{"formula": "Y3AlO6", "sg": "Cmc21", "xc": "DFT-r2SCAN", "mean atomic volume [Å³/atom]": 13.0}
{"formula": "SrAl4O7", "sg": "C2/c", "xc": "DFT-r2SCAN", "mean atomic volume [Å³/atom]": 13.1, "expt.": "volume = 13.03 Å³/atom (diffraction)"}
{"formula": "K2Al2Sb2O7", "sg": "P-3m1", "xc": "DFT-r2SCAN", "mean atomic volume [Å³/atom]": 17.1, "expt.": "volume = 17.00 Å³/atom (293 K, diffraction)"}
{"formula": "MgIrGe", "sg": "Pnma, no. 62", "xc": "DFT-r2SCAN", "mean atomic volume [Å³/atom]": 16.3}